DFT results

* WGeSi [#107]: WC near-Fermi-level density of states (DOS, window half-width ≈ 0.2 eV) 0.180 states/eV per atom, mean Fermi speed 4.740 10⁵ m/s
* NbMoAl₁₀ [#149]: PBEsol (remark: doubtful) near-Fermi-level density of states (DOS, window half-width ≈ 0.4 eV) 0.326 states/eV per atom
* rock salt GaTe [#225]: rev-vdW-DF2 V/N 25.5 Å3/atom; vs measured: GaTe (C2/m): volume 29.94 Å³/atom (diffraction)
* GaSb₃Se₃Te₃ [#8]: PBE+D3(BJ) (remark: doubtful) near-Fermi-level density of states (DOS, window half-width ≈ 0.2 eV) 0.049 states/eV per atom
* ordered ZnS₀.₅Se₀.₅ [#186], biaxial ε∥ = +2%, (0001) plane: PET-OMat-S (machine-learned potential) V/N 22.5 Å3/atom
* Ba2Mn2Sb2O [P63/mmc]: PET-OMat-S (machine-learned potential) (remark: not the ground state) V/N 29.1 Å3/atom; vs measured: volume 27.50 Å³/atom (diffraction)
* gupeiite (Fe₃Si): PBEsol lattice parameter a 5.556 Å, crystal density 7.575 g/cm³, mean distance to the closest neighbouring atom 2.406 Å; vs measured: a = 5.644 Å (D0_3), density 7.191 g/cm³ (single crystal, 293 K)
* rutile GeO₂, ε_[100] = +2%, uniaxial: PBEsol lattice constant c 2.877 Å, crystal density 6.102 g/cm³, mean distance to the closest neighbouring atom 1.884 Å, shortest O–neighbor distance in the first coordination shell 1.884 Å, maximum first-shell O–neighbour separation r_max 1.931 Å, mean lateral strain ε_lat -0.642 %; vs measured: unstrained GeO2 (tetragonal, P42/mnm): a = 4.396, c = 2.863 Å, density 6.28 g/cm³ (single crystal)
* Pb₂ZrTiO₆ [#160], ε_[0001] = -1%, uniaxial: PBEsol effective mass of electrons 1.18 m0
* GeBiSbTe₄ [#119]: PBEsol V/N 31.8 Å3/atom
* ScGaAl2N4 [Pm]: PET-MAD-S 1.6 (machine-learned potential) E_form -1.41 eV per atom
* HfNbSi₄ [#38]: PBEsol near-Fermi-level density of states (DOS, window half-width ≈ 0.2 eV) 0.442 states/eV per atom
* CdZnSn₂Sb₄ [#40]: MACE-MPA-0 (machine-learned potential) shear modulus (VRH average) 10.23 GPa, VRH-averaged elastic modulus E 28.22 GPa, highest Gamma-point phonon wavenumber of the calculated cell 190.3 cm^-1, energy relative to the ordered I4̄ structure 20.51 meV/atom, Poisson's ratio (Hill) 0.379, polycrystalline P-wave velocity 3.095 km s⁻¹
* MoCu₅ [#167], biaxial ε∥ = +1.5%, (0001) plane: EAM (force field) elastic strain energy 2.570 meV/atom, avg. in-plane stress (+ = tension) 2.071 GPa
* TaWSe₂Te₂ [#156], +1.5% biaxial strain parallel to (0001), zero out-of-plane strain: PBE+D3(BJ) elastic strain energy 3.582 meV/atom, avg. in-plane stress (+ = tension) 2.056 GPa
* ZrI₄ [#15], biaxial ε∥ = -1.5%, (001) plane: PET-OMAD-S+D3(BJ) (machine-learned potential) V/N 34.1 Å3/atom
* ordered W₀.₅Mo₀.₅Te₂ [#187]: r2SCAN+D3(BJ)-ATM min. optical phonon freq. at Γ (imag. as negative) 21.65 cm^-1
* Pb₂ZrHfO₆ [#99]: PBE crystal density 8.755 g/cm³, mean distance to the closest neighbouring atom 2.154 Å, lattice parameter a 4.161 Å, avg. 1NN shell distance (Hf site) 1.987 Å
* Cd₄As₂S [#156], biaxial ε∥ = -2%, (0001) plane: MACE-MPA-0 (machine-learned potential) elastic strain energy 6.190 meV/atom, avg. in-plane stress (+ = tension) -1.671 GPa
* Ba₃HfZr₂O₉ [#65], biaxial ε∥ = -3%, (001) plane: PBEsol maximum first-shell O–neighbour separation r_max 2.124 Å, lattice strain perpendicular to the (001) planes 1.682 %
* AuCu3-type ScPd₃: MACE-MPA-0 (machine-learned potential) V/N 16.4 Å3/atom; vs measured: volume 15.50 Å³/atom (diffraction)
* K₃BaSe₂Cl [#123]: B3LYP calculated band gap 2.11 eV
* Ga₄Al₂N₃P₃ [#156], biaxial ε∥ = +2%, (0001) plane: PBEsol elastic strain energy 8.383 meV/atom, avg. in-plane stress (+ = tension) 4.412 GPa
* Hg2Mg2SeSTe2 [Pmm2]: LDA E_form -0.61 eV per atom
* ZrSnS₄, nanosheet: PBE ionization potential (IP) 6.60 eV
* ZnMn₂Se₄ [#227], ε = +1.5% along [001], all other strain components zero: PBE magnetic moment per atom 1.11 μ_B/atom
* Ba₂YCu₅S₆ [#12], +1.5% biaxial strain parallel to (100), zero out-of-plane strain: PBE mean distance to the closest neighbouring atom 2.464 Å, shortest Y–neighbor distance in the first coordination shell 2.765 Å, maximum first-shell Y–neighbour separation r_max 2.791 Å
* VSiC₂ [#156]: PBEsol V/N 10.8 Å3/atom
* ScNiBi [#216], constrained to the ScNiSb lattice: r²SCAN largest atomic spin magnetic moment 0.000 μ_B, Poisson's ratio (Hill) 0.270, polycrystalline P-wave velocity 4.949 km s⁻¹, polycrystalline transverse sound velocity 2.780 km s⁻¹, Debye characteristic temperature from elastic data 346.5 K
* ω-Ti: PBE min. optical phonon freq. at Γ (imag. as negative) 137.7 cm^-1
* Mg4VN4 [P-43m], +1.2% biaxial strain in the (110) plane: PET-OMat-S (machine-learned potential) V/N 12.6 Å3/atom
* Cs₂SnCl₃I₃ [#160]: PBEsol E_form -1.36 eV per atom